{"compound": "Al2SSe", "space_group": "P-6m2", "method": "PBE+D3(BJ)", "enthalpy of formation [eV per atom]": -0.78}
{"compound": "monoclinic ordered Ta0.5Nb0.5As0.25P0.75", "space_group": "No. 5", "system": "Si on the P site (next to 4 Nb and 2 Ta), doped with 8.33% silicon", "method": "r²SCAN", "a-axis length [Å]": 4.765, "b lattice parameter [Å]": 11.48, "c lattice constant [Å]": 4.765, "average of the 6 shortest interatomic distances from the doping site [Å]": 2.597, "relative variation of the volume per atom [%]": 0.357}
{"compound": "orthorhombic ordered W0.5Mo0.5 (100) surface", "space_group": "No. 65", "system": "11.0 Å thick layer", "method": "GGA-PBE", "density of states N(E) averaged over approximately E_F ± 0.2 eV [states/eV per atom]": 0.892}
{"compound": "orthorhombic ordered AlP0.25As0.75", "space_group": "No. 25", "system": "neutral antisite Al on the P sublattice, -2.4% biaxial strain in the (001) plane, 32-atom supercell", "method": "DFT-LDA", "remark": "doubtful", "net spin magnetisation per cell [μ_B]": 0.005}
{"compound": "HfZrGe2O8", "space_group": "I-4m2", "method": "MACE-MPA-0 (machine-learned potential)", "B_0 [GPa]": 194}
{"compound": "tetragonal BaAg2O2", "space_group": "No. 141", "method": "MACE-MPA-0 (machine-learned potential)", "enthalpy of formation [eV per atom]": -1.23}
{"compound": "monoclinic TiPtTe4", "space_group": "No. 12", "method": "r²SCAN+rVV10", "density of states N(E) averaged over approximately E_F ± 0.4 eV [states/eV per atom]": 0.495}
{"compound": "epsilon-FeSi (001) surface", "system": "4.4 Å thick layer", "method": "GGA-PBEsol", "remark": "doubtful", "E_vac − E_F [eV]": 4.64}
{"compound": "monoclinic ordered K2.5Na0.5SbO4", "space_group": "No. 3", "method": "MACE-MPA-0+D3(BJ) (machine-learned potential)", "Debye characteristic temperature from elastic data [K]": 347.6}
{"compound": "orthorhombic ordered Al1.5Ga0.5NAs", "space_group": "No. 35", "method": "RPBE", "density of states N(E) averaged over approximately E_F ± 0.4 eV [states/eV per atom]": 0.155}
{"compound": "orthorhombic NiGe", "space_group": "No. 62", "experiment": "volume = 13.40 Å³/atom (diffraction)", "method": "PET-MAD-S 1.6 (machine-learned potential)", "volume [Å3/atom]": 13.3}
{"compound": "tetragonal CeIr2P2 (100) surface", "space_group": "No. 129", "system": "6.2 Å thick layer", "method": "GGA-PBEsol", "density of states N(E) averaged over approximately E_F ± 0.2 eV [states/eV per atom]": 1.513}
{"compound": "monoclinic ordered Sn0.25Si0.25Ge0.5", "space_group": "No. 8", "method": "DFT-LDA", "volume [Å3/atom]": 24.2}
{"compound": "monoclinic ordered PbSe0.6Te0.4 (100) surface", "space_group": "No. 12", "system": "12.7 Å thick layer", "method": "DFT-LDA", "remark": "doubtful: it includes the strain energy of another functional's geometry", "specific surface energy [J/m^2]": 0.46}
{"compound": "rhombohedral ordered AlAs0.5Sb0.5", "space_group": "No. 160", "system": "neutral antisite Al on the Sb sublattice, 28-atom simulation cell", "method": "GGA-PBE", "average outward movement of the atoms coordinating the defect site [Å]": -0.095, "largest displacement of a host atom [Å]": 0.175}
{"compound": "orthorhombic ordered Ga0.5Al0.5As", "space_group": "No. 31", "method": "PET-OMat-S (machine-learned potential)", "enthalpy of formation [eV per atom]": -0.40}